Calculated properties

Q: What does DFT (PBEsol) give for Hf<sub>2</sub>O<sub>8</sub>TiZr [C2/m] (under biaxial strain of -1.5% in the (001) plane)?
A: The calculated bandgap energy is 2.44 eV.

Q: What does HSEsol give for a sheet of ZnAl2Te4?
A: The calculated bandgap energy is 0.00 eV.

Task: estimate the WC result for GeO<sub>8</sub>Si<sub>3</sub> [Cmmm] (under biaxial strain of +2.4% in the (001) plane).
Answer: calculated bandgap energy 3.58 eV

Q: What does GW (G₀W₀@PBEsol) give for GaAlN2 [Pmn21] (at 4 GPa)?
A: The calculated bandgap energy is 4.56 eV.

Task: estimate the DFT-LDA result for zinkosite (O<sub>4</sub>SZn) (under biaxial strain of -2% in the (100) plane).
Answer: calculated bandgap energy 3.63 eV

Task: estimate the PBE+D3(BJ) result for Mo<sub>2</sub>NbSe<sub>8</sub>W [Imm2].
Answer: calculated bandgap energy 0.00 eV

Task: estimate the GW (G₀W₀@PBEsol) result for α-GeS.
Answer: calculated bandgap energy 1.39 eV
In experiments on GeS (Pnma), the band gap is 1.59 eV (single crystal, room-temperature absorption).

Task: estimate the GW (G₀W₀@PBEsol) result for GaInSe<sub>2</sub> [R3m].
Answer: calculated bandgap energy 1.05 eV